Computed values

[PBEsol] Na2PtO2 (space group Immm), (001) in-plane biaxial strain of -2.4%: reciprocal of the direction-averaged inverse hole effective mass = 2.301 m0
[SevenNet-l3i5 (machine-learned potential)] Cu6AsPO8 (space group P23): formation energy from the elements = -0.82 eV atom⁻¹
[WC] lutetium scandate (space group P3m1): reciprocal of the direction-averaged inverse hole effective mass = 0.852 m0
[LDA] α-Al2O3 (space group R-3c), -3.6% biaxial strain in the (0001) plane, other dimensions held: reciprocal of the direction-averaged inverse hole effective mass = 1.190 m0, strain energy = 49.80 meV/atom, average of the two in-plane principal stresses (tension taken as positive) = -28.01 GPa
[PBEsol] ZnTeMoO6, two-dimensional (2D) nanosheet, using the CdTeMoO6 cell parameters: ionization potential (IP) = 7.94 eV
[GW (G₀W₀@PBE)] beryllium selenate (space group I-4): theoretical lowest direct band-gap energy E_dir = 7.738 eV
[PET-OMAD-S (machine-learned potential)] ordered Ta0.5Nb0.5N (space group P3m1): formation energy from the elements = -1.15 eV atom⁻¹
[RPBE] C40 chromium disilicide, +3% uniaxial strain parallel to [0001]: theoretical Eg = 0.42 eV [measured: unstrained CrSi2 (P6222): band gap = 0.3 eV (approximate)]
[PBE] K2ZnZrSe4 (space group F-43m): volume = 44.7 Å³ per atom
[PBEsol] ordered Ba0.75Sr0.25Te (space group Pm-3m), +1% uniaxial strain parallel to [110]: static dielectric constant = 13.3
[SevenNet-l3i5 (machine-learned potential)] TiSi4C5 (space group R3m): volume = 11.0 Å³ per atom
[GW (G₀W₀@PBE)] HfPtS4 (space group P2/m), (100) in-plane biaxial strain of +1% (remark: doubtful: the step to a band edge, which was taken from another method's bands, may not hold here): theoretical lowest direct band-gap energy E_dir = 1.481 eV
[PBE+U] CsNa2Ni2F7 (space group I4/mmm): largest single-site spin moment (m_max) = 1.820 μ_B
[MACE-MPA-0 (machine-learned potential)] auricupride (AuCu3), pressure: 16 GPa: volume = 12.4 Å³ per atom [measured: AuCu3 (Pm-3m) at ambient pressure: volume = 13.08 Å³/atom (diffraction)]
[PBEsol] Heusler Ni2MnSb (space group Fm-3m): average DOS within approximately ±0.2 eV of the Fermi level = 0.545 states/eV per atom, average band velocity magnitude at EF = 4.567 10⁵ m/s, near-EF spin polarization = -9.41 %, largest single-site spin moment (m_max) = 3.478 μ_B, isotropically averaged Drude plasma energy = 5.300 eV, direction-averaged ρλ = 9.865 10⁻¹⁶ Ω m²
[SCAN] MoSSe, sheet (remark: doubtful): ionization potential (IP) = 5.66 eV